Calculations on TaLi5O5 in C2/m with rSCAN yield a mean atomic volume of 9.7 Å3/atom.
Calculations on Pb3MgO4 in P4mm with revTPSS yield an electron effective mass m* of 0.44 m₀.
With GGA-PBE, we obtain for Si4Ge3C in P-43m (+1% uniaxial strain along [111]) a unit-cell edge length a of 5.296 Å, a mass density of 3.826 g/cc, a mean NN distance of 2.167 Å, a shortest center-to-vertex distance in the Si coordination polyhedron of 2.032 Å, a distance from silicon to the furthest atom in its first coordination sphere of 2.046 Å and a ⟨ε⊥⟩ of -0.163 %.
With PW91, we obtain for monoclinic HfO2 an electron effective mass m* of 1.41 m₀.
Calculations on Ti2TaCo6Al3 in Pmm2 with MACE-MPA-0 (machine-learned potential) yield a formation energy from the elements of -0.35 eV per atom.
Calculations on ZnMgO2 in R-3m with GGA-PBE yield a B0 of 158 GPa.
Calculations on AlGaInSb3 in P3m1 with GGA-PBEsol yield a unit-cell edge length a of 4.438 Å, a lattice constant c of 10.85 Å, a mass density of 5.176 g/cc, a mean NN distance of 2.683 Å, a shortest center-to-vertex distance in the Sb coordination polyhedron of 2.643 Å and a distance from antimony to the furthest atom in its first coordination sphere of 2.817 Å.
Calculations on Sb2S3 in R-3m with PET-OMAD-S+D3(BJ) (machine-learned potential) yield a modulus of rigidity (Hill average) of 22.62 GPa, an E_Hill of 58.56 GPa, a C11 of 85.48 GPa, a C12 of 30.72 GPa, a C13 of 34.75 GPa and a C33 of 60.42 GPa.
Calculations on Mg14SiPb in Amm2 with SevenNet-l3i5 (machine-learned potential) yield a B0 of 37 GPa.
With PBE+D2, we obtain for TiSiO4 in P2 a calculated Eg^dir of 3.909 eV.
Calculations on α-quartz SiO2 with LDA yield a relative total energy (C2221 phase taken as zero) of -29.09 meV per atom.
Calculations on K2NiF4-type Ca2SiO4 in I4/mmm with rigid-ion Morse (force field) yield a mean atomic volume of 11.0 Å3/atom. Measurements on Ca2SiO4 (P21/c) find a volume of 12.32 Å³/atom (diffraction).
Calculations on AlAs in Fm-3m (on the lattice of AlP) with PET-MAD-S 1.6 (machine-learned potential) yield a B0 of 143 GPa. As measured, unstrained AlAs (zincblende, F-43m) has a bulk modulus of 77 GPa.
Calculations on Cd8SSe7 in Pm (+2.25% shear strain between [100] and [001]) with Stillinger-Weber (force field) yield an energy relative to the unstrained structure of 1.303 meV per atom and a stress in shear of 0.673 GPa.
Calculations on CeOSe in F-43m with LDA yield a mean atomic volume of 19.7 Å3/atom.
Calculations on Mg4GeSiO8 in P3m1 (+1.6% uniaxial strain along [0001]) with r²SCAN (remark: doubtful: the differences between the cells may be largely numerical noise or rounding) yield an electron effective mass m* of 0.43 m₀.
Calculations on NiPtSi2 in Pmn2_1 (at 3 GPa) with PET-OMat-S (machine-learned potential) yield a mean atomic volume of 13.6 Å3/atom.
With MACE-MPA-0 (machine-learned potential), we obtain for Sn2NiCu4Ag in Pm a modulus of rigidity (Hill average) of 32.65 GPa, an E_Hill of 88.90 GPa, a ν (Hill average) of 0.361, an aggregate compressional wave velocity VP of 4.056 km s⁻¹, a polycrystalline shear wave velocity of 1.890 km s⁻¹ and a θD from the mean sound velocity of 257.2 K.
Calculations on CsTlAs2F12 in P-1 (-3.6% biaxial strain in the (001) plane, other dimensions held) with GGA-PBE yield a mean NN distance of 1.932 Å, a shortest center-to-vertex distance in the Tl coordination polyhedron of 2.992 Å and a distance from thallium to the furthest atom in its first coordination sphere of 3.142 Å.
Calculations on cinnabar-type CdTe in P3_121 (+3% biaxial strain in the (10-10) plane) with B3LYP (remark: doubtful: the step to a band edge, which was taken from another method's bands, may not hold here) yield a calculated band gap of 0.84 eV. As measured, unstrained CdTe (phase not stated) has a band gap of 1.5 eV (bulk crystal).
With LDA, we obtain for CoW7 in Im-3m (remark: doubtful) a formation energy from the elements of 0.12 eV per atom.
With GGA-PBEsol, we obtain for inverse Heusler Mn2CoGe in F-43m (-0.5% uniaxial strain along [001]) (remark: doubtful) a mean atomic volume of 11.3 Å3/atom.
Calculations on KAsO2 in Pbcm (+2% biaxial strain in the (100) plane) with GGA-PBEsol yield a static dielectric constant κ of 7.8.
Calculations on TiCdAg2O4 in P-3m1 with r²SCAN yield a density of states within about 0.2 eV of the Fermi energy of 0.872 states/eV per atom.
With GGA-PBEsol, we obtain for NaLiFe2F6 in Amm2 (no spin) a unit-cell edge length a of 7.102 Å, a b-axis length of 2.969 Å, a lattice constant c of 9.454 Å, a mass density of 4.259 g/cc and a mean NN distance of 1.984 Å.
With r²SCAN, we obtain for Hf2TiMoSi4 in Pm (+1% biaxial strain in the (001) plane) a density of states within about 0.2 eV of the Fermi energy of 0.483 states/eV per atom, an energy relative to the unstrained structure of 2.685 meV per atom and an average in-plane stress (σxx + σyy)/2 (tensile > 0) of 2.827 GPa.
With r²SCAN, we obtain for NbZrHf2O8 in P-4m2 (+0.75% uniaxial strain along [110]) a ⟨ε⊥⟩ of -0.170 %.
Calculations on bixbyite In2O3 (-2% biaxial strain in the (001) plane) with GGA-PBEsol yield an electron effective mass m* of 0.17 m₀. When unstrained In2O3 (Ia-3) is measured, the electron mass is 0.3 m_e (density-of-states).
With WC, we obtain for C in Ia-3 a calculated Eg^dir of 2.365 eV. Measurements on C (diamond, Fd-3m) find a smallest direct gap of 7.4 eV (300 K).
Calculations on GaAlPSb in Pm with MACE-MPA-0 (machine-learned potential) yield a modulus of rigidity (Hill average) of 32.63 GPa, an E_Hill of 84.02 GPa, a ν (Hill average) of 0.287, a Vickers hardness (empirical model) of 4.928 GPa, an aggregate compressional wave velocity VP of 5.118 km s⁻¹ and a polycrystalline shear wave velocity of 2.796 km s⁻¹.
Calculations on Bi2Sb2Se3Te3 in Cm (at 3 GPa) with PBE+D3(BJ) yield a mean atomic volume of 28.1 Å3/atom.
With SevenNet-l3i5 (machine-learned potential), we obtain for Pb5GeS4Se2 in C2/m a B0 of 52 GPa.